TiO2 in Pnma, neutral O vacancy (VO) (2-fold site), 24-atom simulation cell | B3LYP | calculated maximum gap around the Fermi energy: 3.117 eV | calculated E_LUMO − E_HOMO: 1.490 eV [measured: undoped TiO2 (phase not stated): band gap 3.0 eV (298 K)]
sinoite (Si2N2O), neutral Si vacancy (VSi), 30-atom simulation cell | PBEsol | calculated maximum gap around the Fermi energy: 4.205 eV | calculated E_LUMO − E_HOMO: 0.126 eV
Sc3InO6 in R3 | PBE | calculated maximum gap around the Fermi energy: 3.825 eV | calculated E_LUMO − E_HOMO: 3.825 eV
rock-salt PbTe in Fm-3m | PBE | calculated maximum gap around the Fermi energy: 0.677 eV | calculated E_LUMO − E_HOMO: 0.677 eV [measured: band gap 0.19 eV (rock salt, 4 K, earlier experiment)]
SnGeO4 in P2/c | HSE06@PBE | calculated maximum gap around the Fermi energy: 3.487 eV | calculated E_LUMO − E_HOMO: 3.487 eV
BiSbSe2Te, nanosheet | LDA | calculated maximum gap around the Fermi energy: 0.732 eV | calculated E_LUMO − E_HOMO: 0.732 eV
InGaPAs in C222, Sn substituting for Ga, under -2.4% of biaxial strain in the (110) plane (on the ordered crystal's own axes), 1 in 8 | r2SCAN | calculated maximum gap around the Fermi energy: 0.643 eV | calculated E_LUMO − E_HOMO: 0.000 eV
ordered Sn0.25Ge0.25Si0.5O2 in Cmm2, H incorporated on the O sublattice (HO) (next to 1 Ge, 1 Si and 1 Sn), doped with 6.25% hydrogen | PBEsol+D3 | calculated maximum gap around the Fermi energy: 1.583 eV | calculated E_LUMO − E_HOMO: 0.000 eV